First-principles data

crystal, symmetry, system, functional, remark, result, experiment
rhombohedral ScGeSbTe4, R3m, -, rVV10, -, heat of formation -0.5 eV atom⁻¹, -
ScAlN2, Pna21, -, TPSS, doubtful: it includes the strain energy of another functional's geometry, energy relative to the P-3m1 phase 39.42 meV/atom, -
trigonal PbSiGe2, P3m1, +3.6% shear strain between [11-20] and [1-100], PBEsol, -, ⟨dNN⟩ 2.488 Å; minimum first-shell distance around Ge 2.413 Å; longest Ge bond length in the first coordination shell 2.724 Å, -
Ru, -, -2.4% biaxial strain in the (11-20) plane, GFN1-xTB (tight binding), without LO-TO splitting, top zone-centre optical mode 256 1/cm, -
In2Ga6Se5S3, P3m1, -1.6% uniaxial strain along [11-20], HSE06@PBE, -, computed Eg^dir 1.615 eV, -
cubic SnP, -, "+4.5% uniaxial strain along [001], other dimensions held", PBE+D3(BJ), -, min. optical phonon freq. at Γ (imag. as negative) -100.9 1/cm, -
tetragonal AlTaO4, I-4m2, "-3% biaxial strain in the (001) plane, other dimensions held", r²SCAN, -, computed band gap 2.7 eV, -
ZrW2MoN4, P3m1, +2% uniaxial strain along [11-20], PBEsol, -, N(E) within ~0.2 eV of EF 0.373 states/eV per atom; E_strained − E_unstrained 5.906 meV/atom; uniaxial tensile stress (negative in compression) 8.923 GPa, -
tetragonal PbTiO3, P4mm, -, GW (G0W0@PBE), -, computed Eg^dir 3.933 eV, -
KSbO3, Pm-3m, at 2 GPa, MACE-MPA-0 (machine-learned potential), -, cell volume per atom 13 Å3/atom, KSbO3 (R-3) at ambient pressure: volume 15.11 Å³/atom (diffraction)
monoclinic PtPdNi2Si4, Pm, -, SevenNet-l3i5 (machine-learned potential), -, heat of formation -0.6 eV atom⁻¹, -
rhombohedral ScInO3, R32, -, LDA, doubtful, orientationally averaged effective hole mass (harmonic average) 1.484 m_0, -
Ga2NP, P3m1, +1.2% uniaxial strain along [0001], r²SCAN, -, cell volume per atom 16 Å3/atom, -
orthorhombic NiSi, Pmmn, "+2.4% uniaxial strain along [010], other dimensions held", r²SCAN, without LO-TO splitting, top zone-centre optical mode 413 1/cm, "NiSi (Pnma): highest zone-centre phonon 398 cm⁻¹ (film, Raman scattering at room temperature)"
trigonal AuSbPF, P3m1, -, PBE+D3(BJ), -, heat of formation -0.3 eV atom⁻¹, -
orthorhombic Ir4CoCu4Al7, Cmm2, -, r²SCAN, -, total magnetic moment per atom 0.2 μB/atom, -
diamond-cubic Ge, Fd-3m, -, PBE, -, density ρ 5.053 g/cm³; ⟨dNN⟩ 2.494 Å; a-axis length 5.758 Å; mean bond length between the Ge site and its 4 nearest neighbours 2.494 Å, "density 5.32 g/cm³ (diamond, 298 K), a = 5.65 Å (diamond, 290 K)"
Ga4TeSe2S, P3m1, "-3.6% biaxial strain in the (0001) plane, other dimensions held", LDA, -, E_strained − E_unstrained 27.03 meV/atom; average in-plane stress (tensile positive) -5.468 GPa, -
trigonal Sn2C, P3m1, -, MACE-MPA-0 (machine-learned potential), -, cell volume per atom 21 Å3/atom, -
orthorhombic ZnGaAlO4, Imma, +1.5% biaxial strain in the (100) plane, LDA, -, E_strained − E_unstrained 5.438 meV/atom; average in-plane stress (tensile positive) 5.968 GPa, -
Pb4S2SeTe, P2/m, -, PET-MAD-S 1.6 (machine-learned potential), without LO-TO splitting, top zone-centre optical mode 175 1/cm, -
Sn5GeSi10, P2, -, GFN1-xTB (tight binding), -, min. optical phonon freq. at Γ (imag. as negative) 30.56 1/cm, -
trigonal Zr3CN2, P-3m1, +2.25% uniaxial strain along [1-100], revTPSS, -, computed band gap 0.0 eV, -
tetragonal FePt2, I4/mmm, -, r²SCAN, -, total magnetic moment per atom 1.3 μB/atom, -
Al4NAsSb2, R3m, -, r²SCAN, doubtful: it includes the strain energy of another functional's geometry, heat of formation -0.2 eV atom⁻¹, -
cubic Sr2TiSnO6, Fm-3m, -, PBEsol, -, cell volume per atom 13 Å3/atom, -
rhombohedral ordered Ga0.2Al0.8As, R3m, -, PBEsol, -, cell volume per atom 23 Å3/atom, -
CuS, -, "sheet, on the lattice of FeS", PBE, -, work function 6.2 eV, -
rhombohedral RbO3Cl, R3m, -, GW (G0W0@PBE), -, computed band gap 8.5 eV, -
monoclinic InGa2AlP4, Pm, +1% uniaxial strain along [001], HSE06@PBE, -, computed Eg^dir 1.993 eV, -
orthorhombic Ba2SrHfTi2O9, Cmmm, -, PBE+rVV10L, doubtful: it includes the strain energy of another functional's geometry, heat of formation -3.3 eV atom⁻¹, -
MgZr2As3Cl, P4/mmm, -, AM05, -, N(E) within ~0.2 eV of EF 0.340 states/eV per atom; G_VRH 45.48 GPa; Young's modulus (Voigt–Reuss–Hill average) 116.1 GPa; elastic constant C11 147.6 GPa; elastic constant C12 89.76 GPa; elastic constant C13 25.69 GPa, -